Simulation summary

Cs3Au3Sb2 (space group R-3m); r2SCAN+rVV10 (remark: without LO-TO splitting); highest phonon wavenumber at q = 0 (without LO–TO splitting) 186 cm^-1
CsCl-type PdAl; r2SCAN, from the optical spectrum; free-carrier plasma energy 8.29 eV
Bi₂GeO₅ (space group Cmc2₁, #36); DFT-r2SCAN; density ρ 8.09 g cm⁻³; energy relative to the most stable decomposition products 8 meV/atom; atomisation energy per atom 4.36 eV/atom
CsTlO (space group P3m1, #156); DD-r2SCANH with spin-orbit coupling; Eg^dir − Eg (DD-r2SCANH) 0.56 eV
K₂SrCdSb₂ (space group Pmc2₁, #26); r2SCAN+rVV10; maximum eigenvalue of the hole effective-mass tensor 3.26 mₑ; splitting between the top two valence bands at the VBM 0.05 eV; smallest vertical gap to the next band up among states near the conduction band edge 0.83 eV; minimum splitting between the top two valence bands near the VBM 0.00 eV; heavier-carrier mean m* 0.62 mₑ; contrast between electron and hole directions 6.0
Ta3Ni4P4 (space group Pm); r2SCAN, from the Fermi surface; average Drude plasma frequency 2.23 eV
ScMgH₄ (space group R3̄m, #166); DFT-r2SCAN; spin polarization of the current (negative for minority spin) 0.0 %
NaPa3O8 (space group Pm); r2SCAN+rVV10; net magnetization 0.00 μB per atom
Sr₂Bi (space group I4/mmm, #139); r2SCAN+rVV10; density ρ 5.49 g cm⁻³; energy relative to the most stable decomposition products 25 meV/atom; atomisation energy per atom 3.09 eV/atom; electronic DOS g(EF) 0.29 per eV per atom; vs experiment: density = 5.75 g/cm³ (La2Sb type, X-ray diffraction)
CsBrCl₄ (space group P1̄, #2); DFT-HSE06; theoretical E_gap 3.66 eV
pyrite-type osmium ditelluride; a learned potential, at 300 K with vibrations, on a structure that the potential relaxed and DFT didn't; finite-temperature volume V at 300 K (MLIP, vibrations included) 21.88 Å³/atom; vs experiment: volume = 21.81 Å³/atom (diffraction)
CeHf₂O₆ (space group Pca2₁, #29); DFT-r2SCAN; net magnetization 0.00 μB per atom
KNaAl2H8 (space group R-3m); r2SCAN+rVV10; net magnetization 0.00 μB per atom
BeICl (space group Immm, #71), temperature: 300, bands: hse06, carriers: holes, doping: 19; AMSET (r2SCAN's bands fitted to HSE06's, with spin-orbit coupling); POP share of the total hole scattering rate at 300 K (pure crystal) 50 %; inverse hole lifetime due to polar phonons in the impurity-free crystal at 300 K 47.0 per ps; Seebeck coefficient calculated with AMSET at 300 K and a hole concentration of 10¹⁹ cm⁻³ 366 μV/K
sodium bismuth titanate (NaBiTi₂O₆) (space group R3, #146); r2SCANh; average volume per atom 11.7 Å³/atom
Zr₆TcTe₂ (space group P6̄2m, #189); DFT-r2SCAN (remark: the magnetic order is undecided); net magnetization 0.00 μB per atom